Relaxed structures from a DFT study of Si on Pb's site in PbSe (Fm-3m)

They can include metastable forms and reference structures, such as a clean host or a free molecule. Learned potentials proposed many of the starting structures, and made any amorphous part.

A periodic cell (Pb63Se64Si, charge +1, atomic moments summing to 0.5 μB), relaxed in r2SCAN+rVV10:
128
Lattice="-12.2813 0 12.2813 0 12.2813 12.2813 -12.2813 12.2813 0" pbc="T T T"
Se -12.218 12.317 2.712
Pb -6.105 3.082 3.114
Se -3.038 3.066 3.097
Pb -9.164 6.138 3.115
Se -6.11 6.139 3.101
Pb -3.045 6.146 3.102
Se -9.185 9.212 3.095
Pb -6.098 9.202 3.107
Se -12.249 9.214 6.148
Se -15.321 12.281 6.139
Pb -9.165 3.082 6.174
Se -6.108 3.07 6.171
Pb -12.247 6.145 6.18
Se -9.178 6.139 6.169
Pb -6.097 6.149 6.181
Se -3.036 6.139 6.166
Pb -15.316 9.21 6.167
Pb -9.172 9.202 6.18
Se -6.111 9.212 6.168
Pb -3.036 9.21 6.179
Pb -18.371 12.277 6.188
Se -9.19 12.282 6.169
Pb -6.073 12.276 6.205
Se -12.246 15.346 6.178
Pb -15.322 15.352 6.181
Pb -12.242 12.287 6.255
Se -12.261 12.27 9.137
Se -9.181 3.065 9.242
Pb -15.314 6.129 9.245
Se -12.25 6.115 9.236
Pb -9.177 6.146 9.234
Se -6.113 6.138 9.243
Pb -18.392 9.209 9.244
Se -15.329 9.202 9.231
Pb -12.253 9.177 9.209
Se -9.185 9.21 9.237
Pb -6.099 9.21 9.243
Se -3.043 9.207 9.235
Se -18.422 12.281 9.238
Pb -15.339 12.273 9.22
Se -6.115 12.28 9.234
Se -15.319 15.347 9.241
Pb -18.378 15.352 9.238
Pb -15.318 18.427 9.242
Se -12.251 18.419 9.228
Pb -9.145 12.278 9.268
Pb -2.991 12.278 9.287
Se -9.183 15.346 9.251
Pb -12.247 15.381 9.256
Pb -12.246 21.53 9.282
Se -12.212 2.707 12.349
Pb -18.379 6.146 12.313
Se -15.325 6.115 12.31
Se -9.195 6.142 12.313
Pb -12.249 6.226 12.311
Se -12.267 9.127 12.294
Se -18.412 9.213 12.311
Pb -15.351 9.178 12.307
Pb -9.152 9.23 12.309
Se -6.115 9.208 12.31
Se -21.851 12.317 12.343
Pb -18.307 12.287 12.318
Se -15.424 12.27 12.299
Pb -12.221 12.306 12.339
Se -9.257 12.277 12.303
Pb -6.032 12.274 12.311
Se -3.076 12.278 12.301
Se -18.383 15.345 12.314
Se -12.251 15.29 12.31
Pb -9.176 15.348 12.317
Se -6.104 15.346 12.314
Pb -3.09 15.294 12.319
Pb -21.371 15.437 12.321
Pb -15.304 15.382 12.313
Pb -18.361 18.449 12.312
Se -15.333 18.419 12.309
Se -9.189 18.425 12.314
Pb -12.255 18.498 12.305
Pb -9.232 21.439 12.32
Pb -15.277 21.53 12.313
Se -12.254 21.47 12.306
Si -24.129 12.696 12.715
Se -12.258 12.277 15.305
Pb -3.08 12.286 15.329
Pb -12.24 21.438 15.328
Se -12.247 6.142 15.366
Se -15.323 9.21 15.374
Pb -12.251 9.229 15.407
Se -9.186 9.219 15.374
Se -18.393 12.282 15.371
Pb -15.293 12.278 15.415
Pb -9.165 12.28 15.395
Se -6.111 12.283 15.366
Se -15.31 15.346 15.377
Pb -12.244 15.347 15.383
Se -9.186 15.342 15.374
Se -21.457 15.354 15.385
Pb -18.369 15.367 15.4
Pb -21.441 18.437 15.401
Se -18.39 18.422 15.382
Pb -15.319 18.424 15.385
Se -12.247 18.424 15.373
Pb -18.382 21.487 15.388
Se -15.318 21.493 15.372
Pb -21.369 12.289 15.472
Pb -24.521 15.438 15.471
Se -12.25 9.208 18.445
Se -15.327 12.28 18.445
Se -9.194 12.283 18.45
Se -15.316 18.418 18.447
Se -18.393 21.492 18.448
Pb -12.249 12.274 18.527
Se -12.246 15.347 18.456
Pb -21.442 15.367 18.472
Se -18.387 15.35 18.454
Pb -15.316 15.351 18.46
Pb -24.528 18.449 18.48
Se -21.459 18.422 18.452
Pb -18.378 18.428 18.463
Pb -21.453 21.487 18.459
Se -12.26 12.277 21.483
Pb -9.231 12.286 21.48
Se -15.318 15.344 21.523
Pb -12.241 15.292 21.469
Pb -18.381 15.351 21.525
Pb -21.456 18.424 21.522
Se -18.394 18.418 21.525
Se -21.469 21.493 21.523

A periodic cell (Pb26Se27Si, charge +2), relaxed in HSE06:
54
Lattice="9.2109 0 -9.2109 0 9.2109 -9.2109 9.2109 9.2109 0" pbc="T T T"
Pb 12.344 12.316 -18.356
Si 9.798 9.223 -17.835
Se 9.31 9.22 -15.575
Se 12.257 12.295 -15.377
Se 15.344 15.359 -15.423
Pb 9.282 6.142 -15.278
Pb 6.13 9.229 -15.321
Pb 9.283 12.318 -15.293
Pb 15.394 12.301 -15.294
Pb 12.379 15.357 -15.26
Pb 12.479 9.232 -15.159
Se 6.069 9.209 -12.354
Se 9.157 6.14 -12.333
Pb 3.109 9.229 -12.298
Pb 9.255 9.239 -12.278
Se 12.222 9.215 -12.26
Se 9.158 12.274 -12.345
Se 15.302 12.26 -12.332
Se 12.211 15.359 -12.29
Pb 6.183 6.157 -12.245
Pb 15.474 9.229 -12.167
Pb 6.184 12.301 -12.244
Pb 12.346 12.299 -12.244
Se 9.059 9.258 -9.363
Se 9.11 2.076 -9.311
Se 6.088 6.139 -9.265
Se 6.076 12.273 -9.264
Se 9.114 16.367 -9.307
Se 12.189 6.154 -9.229
Pb 9.244 6.335 -9.181
Pb 15.306 6.275 -9.152
Pb 6.145 9.237 -9.171
Pb 12.334 9.229 -9.153
Se 15.128 9.219 -9.212
Pb 9.248 12.184 -9.179
Pb 15.309 12.189 -9.151
Se 12.194 12.282 -9.229
Pb 3.148 6.141 -9.145
Se 2.844 9.218 -9.114
Se 6.133 3.069 -6.211
Se 3.045 6.146 -6.167
Se 9.194 6.157 -6.235
Se 6.165 9.215 -6.199
Se 9.194 12.283 -6.231
Pb 3.168 3.106 -6.05
Pb 6.185 6.158 -6.08
Pb 9.275 9.23 -6.09
Se 12.303 9.219 -6.12
Se 9.212 9.22 -3.295
Se 3.002 3.069 -3.081
Se 6.091 6.152 -3.121
Pb 9.277 6.277 -3.12
Pb 9.279 12.191 -3.118
Pb 3.138 6.159 -3.031

A periodic cell (Pb26Se27Si, charge +1, net moment 1 μB), relaxed in HSE06:
54
Lattice="9.2109 0 -9.2109 0 9.2109 -9.2109 9.2109 9.2109 0" pbc="T T T"
Pb 12.376 12.379 -18.368
Si 9.614 9.557 -18.021
Se 9.222 9.246 -15.752
Se 12.238 12.286 -15.4
Se 15.309 15.34 -15.428
Pb 6.145 9.218 -15.338
Pb 15.399 12.302 -15.303
Pb 9.274 12.38 -15.265
Pb 12.354 15.354 -15.289
Pb 12.407 9.224 -15.236
Se 9.147 6.115 -12.368
Se 6.047 9.196 -12.379
Pb 3.094 9.219 -12.287
Se 12.199 9.199 -12.312
Se 9.148 12.25 -12.33
Se 15.294 12.241 -12.343
Se 12.208 15.34 -12.328
Pb 6.198 6.135 -12.235
Pb 12.335 6.147 -12.228
Pb 9.239 9.198 -12.199
Pb 6.184 12.292 -12.248
Pb 12.342 12.303 -12.244
Pb 9.265 15.388 -12.189
Se 6.059 6.113 -9.28
Se 12.186 6.145 -9.262
Se 9.097 9.102 -9.331
Se 6.096 12.249 -9.28
Se 12.235 12.287 -9.257
Se 9.16 15.331 -9.267
Se 9.181 2.582 -9.246
Pb 6.135 3.035 -9.16
Pb 9.25 6.223 -9.18
Se 2.67 9.243 -9.206
Pb 6.229 9.2 -9.193
Pb 12.402 9.222 -9.169
Se 15.254 9.201 -9.246
Pb 9.252 12.447 -9.178
Pb 6.242 15.388 -9.167
Pb 3.1 6.103 -9.148
Se 6.106 3.046 -6.211
Se 3.022 6.13 -6.193
Se 9.164 6.147 -6.239
Se 6.114 9.2 -6.226
Se 12.249 9.214 -6.177
Se 9.17 12.289 -6.192
Pb 3.153 3.105 -6.069
Pb 0.072 6.101 -6.122
Pb 6.204 6.149 -6.098
Pb 9.261 9.222 -6.031
Se 9.181 9.202 -3.175
Pb 0.062 3.033 -3.088
Se 3.005 3.045 -3.11
Se 6.078 6.132 -3.137
Pb 6.253 9.21 -2.972

A periodic cell (Pb26Se27Si), relaxed in HSE06:
54
Lattice="9.2109 0 -9.2109 0 9.2109 -9.2109 9.2109 9.2109 0" pbc="T T T"
Pb 12.351 12.339 -18.354
Si 9.455 9.401 -18.181
Se 9.21 9.254 -15.703
Se 12.239 12.293 -15.399
Se 15.302 15.342 -15.426
Pb 6.23 9.233 -15.327
Pb 12.375 9.244 -15.267
Pb 9.288 12.338 -15.292
Pb 15.423 12.303 -15.297
Pb 12.352 15.383 -15.29
Se 9.149 6.112 -12.375
Se 6.047 9.197 -12.378
Se 9.153 12.249 -12.352
Se 12.205 9.202 -12.335
Se 15.297 12.254 -12.341
Se 12.212 15.344 -12.334
Pb 6.213 6.157 -12.22
Pb 12.338 6.16 -12.218
Pb 3.104 9.234 -12.202
Pb 9.271 9.21 -12.229
Pb 6.202 12.282 -12.23
Pb 12.347 12.303 -12.219
Pb 9.273 15.391 -12.191
Se 9.07 9.07 -9.356
Se 6.05 6.108 -9.276
Se 12.192 6.139 -9.267
Se 6.075 12.248 -9.273
Se 12.228 12.295 -9.262
Se 9.154 15.27 -9.273
Se 9.183 2.674 -9.242
Pb 6.21 3.041 -9.154
Pb 9.261 6.162 -9.172
Pb 6.202 9.212 -9.162
Pb 12.373 9.242 -9.151
Se 15.238 9.2 -9.248
Se 2.718 9.255 -9.215
Pb 9.266 12.361 -9.166
Pb 6.241 15.39 -9.159
Pb 3.097 6.166 -9.143
Se 6.093 3.056 -6.208
Se 3.017 6.135 -6.198
Se 9.159 6.141 -6.235
Se 6.091 9.204 -6.222
Se 12.242 9.217 -6.183
Se 9.166 12.297 -6.197
Pb 3.142 3.094 -6.08
Pb 0.077 6.163 -6.125
Pb 6.214 6.162 -6.095
Pb 9.279 9.24 -6.059
Se 9.181 9.202 -3.19
Se 3.009 3.055 -3.121
Se 6.082 6.128 -3.135
Pb 0.068 3.037 -3.012
Pb 6.263 9.219 -2.962

A periodic cell (Pb26Se27Si, charge +2), relaxed in DD-RSH-CAM:
54
Lattice="9.2109 0 -9.2109 0 9.2109 -9.2109 9.2109 9.2109 0" pbc="T T T"
Pb 12.334 12.317 -18.359
Si 9.8 9.223 -17.833
Se 9.311 9.22 -15.57
Se 12.259 12.295 -15.376
Se 15.349 15.359 -15.423
Pb 6.137 9.229 -15.326
Pb 9.28 12.319 -15.303
Pb 15.394 12.3 -15.298
Pb 12.377 15.36 -15.262
Pb 12.479 9.232 -15.16
Se 6.07 9.21 -12.353
Se 9.159 6.142 -12.333
Pb 3.104 9.229 -12.291
Pb 9.253 9.237 -12.281
Se 12.225 9.215 -12.257
Se 9.16 12.273 -12.345
Se 15.303 12.26 -12.33
Se 12.212 15.359 -12.286
Pb 6.179 6.156 -12.248
Pb 15.474 9.228 -12.167
Pb 6.181 12.301 -12.247
Pb 12.342 12.299 -12.244
Se 9.062 9.259 -9.359
Se 9.111 2.077 -9.31
Se 6.088 6.14 -9.264
Se 6.076 12.272 -9.262
Se 9.115 16.366 -9.306
Se 12.19 6.156 -9.226
Pb 9.241 6.331 -9.185
Pb 15.313 6.268 -9.157
Pb 6.142 9.236 -9.173
Pb 12.329 9.229 -9.152
Se 15.137 9.218 -9.21
Pb 9.243 12.194 -9.184
Pb 15.314 12.194 -9.156
Se 12.194 12.28 -9.226
Pb 3.138 6.14 -9.148
Se 2.849 9.218 -9.113
Se 6.137 3.07 -6.21
Se 3.047 6.147 -6.166
Se 9.197 6.159 -6.234
Se 6.168 9.215 -6.196
Se 9.198 12.281 -6.23
Pb 3.166 3.104 -6.052
Pb 0.069 6.142 -6.077
Pb 6.185 6.158 -6.084
Pb 9.276 9.23 -6.095
Se 12.304 9.22 -6.12
Se 9.215 9.219 -3.287
Se 3.003 3.07 -3.077
Se 6.092 6.153 -3.119
Pb 9.272 6.269 -3.113
Pb 9.273 12.196 -3.112
Pb 3.134 6.159 -3.031

A periodic cell (Pb26Se27Si, charge +1, net moment 1 μB), relaxed in DD-RSH-CAM:
54
Lattice="9.2109 0 -9.2109 0 9.2109 -9.2109 9.2109 9.2109 0" pbc="T T T"
Pb 12.37 12.375 -18.371
Si 9.592 9.53 -18.042
Se 9.228 9.246 -15.749
Se 12.241 12.286 -15.397
Se 15.314 15.34 -15.426
Pb 6.155 9.216 -15.342
Pb 15.399 12.301 -15.307
Pb 9.271 12.376 -15.271
Pb 12.35 15.356 -15.292
Pb 12.404 9.223 -15.238
Se 9.151 6.119 -12.363
Se 6.051 9.197 -12.376
Pb 3.09 9.217 -12.277
Se 12.202 9.2 -12.308
Se 9.151 12.249 -12.326
Se 15.297 12.241 -12.341
Pb 6.18 12.29 -12.253
Se 12.211 15.34 -12.324
Pb 6.193 6.134 -12.24
Pb 12.331 6.146 -12.23
Pb 9.237 9.2 -12.211
Pb 12.337 12.301 -12.243
Pb 9.26 15.387 -12.194
Se 6.064 6.117 -9.276
Se 12.191 6.148 -9.257
Se 9.098 9.103 -9.329
Se 6.101 12.248 -9.276
Se 12.235 12.285 -9.252
Se 9.162 15.358 -9.265
Se 9.186 2.581 -9.24
Pb 6.144 3.038 -9.168
Pb 3.096 6.109 -9.153
Pb 9.248 6.204 -9.183
Se 2.672 9.243 -9.199
Pb 6.217 9.202 -9.195
Pb 12.394 9.224 -9.169
Se 15.269 9.201 -9.243
Pb 9.252 12.443 -9.18
Pb 6.236 15.386 -9.171
Se 6.113 3.046 -6.21
Se 3.025 6.133 -6.19
Se 9.169 6.151 -6.236
Se 6.119 9.201 -6.224
Se 12.249 9.216 -6.177
Se 9.175 12.287 -6.192
Pb 3.148 3.103 -6.073
Pb 0.067 6.108 -6.126
Pb 6.201 6.147 -6.102
Pb 9.261 9.224 -6.039
Se 9.184 9.203 -3.161
Pb 0.054 3.036 -3.079
Se 3.006 3.046 -3.104
Se 6.082 6.133 -3.135
Pb 6.247 9.209 -2.977

A periodic cell (Pb26Se27Si), relaxed in DD-RSH-CAM:
54
Lattice="9.2109 0 -9.2109 0 9.2109 -9.2109 9.2109 9.2109 0" pbc="T T T"
Pb 12.343 12.337 -18.358
Si 9.446 9.386 -18.187
Se 9.214 9.249 -15.699
Se 12.239 12.293 -15.401
Se 15.307 15.34 -15.424
Pb 6.228 9.229 -15.335
Pb 12.376 9.244 -15.266
Pb 9.283 12.335 -15.3
Pb 15.416 12.303 -15.296
Pb 12.353 15.383 -15.29
Se 9.152 6.111 -12.371
Se 6.05 9.196 -12.374
Se 9.157 12.255 -12.354
Se 12.211 9.203 -12.332
Se 15.301 12.256 -12.342
Se 12.213 15.345 -12.329
Pb 6.203 6.151 -12.229
Pb 12.339 6.159 -12.222
Pb 3.098 9.23 -12.204
Pb 9.274 9.217 -12.247
Pb 6.196 12.284 -12.234
Pb 12.348 12.303 -12.222
Pb 9.272 15.396 -12.191
Se 6.056 6.107 -9.272
Se 12.195 6.139 -9.264
Se 9.083 9.085 -9.345
Se 15.252 9.196 -9.251
Se 6.075 12.253 -9.267
Se 12.226 12.289 -9.259
Se 9.153 15.304 -9.275
Se 9.187 2.669 -9.24
Pb 6.209 3.032 -9.164
Pb 9.26 6.144 -9.173
Se 2.72 9.249 -9.213
Pb 6.186 9.217 -9.159
Pb 9.264 12.368 -9.171
Pb 6.239 15.399 -9.162
Pb 3.089 6.163 -9.148
Pb 12.38 9.242 -9.149
Se 6.099 3.06 -6.205
Se 3.02 6.137 -6.197
Se 9.161 6.141 -6.229
Se 6.095 9.205 -6.215
Se 12.237 9.217 -6.187
Se 9.167 12.292 -6.196
Pb 3.14 3.093 -6.082
Pb 0.072 6.165 -6.133
Pb 6.208 6.161 -6.095
Pb 9.281 9.239 -6.054
Se 9.182 9.199 -3.177
Se 3.01 3.057 -3.114
Se 6.088 6.127 -3.133
Pb 0.059 3.031 -3.01
Pb 6.264 9.222 -2.958
